Calculated properties

[r2SCAN+rVV10] C3H4N9O3Rb (P-1): volume = 11.4 Å³/atom; vs expt.: volume 12.07 Å³/atom (100 K, diffraction)
[r2SCAN+rVV10] Bi6GeSe10 (R-3m): bulk over shear modulus = 1.62, longitudinal sound speed = 2.97 km/s, transverse sound speed = 1.73 km/s, mean sound speed = 1.92 km/s, Debye temperature = 188 K, minimum lattice thermal conductivity = 0.39 W/(m K)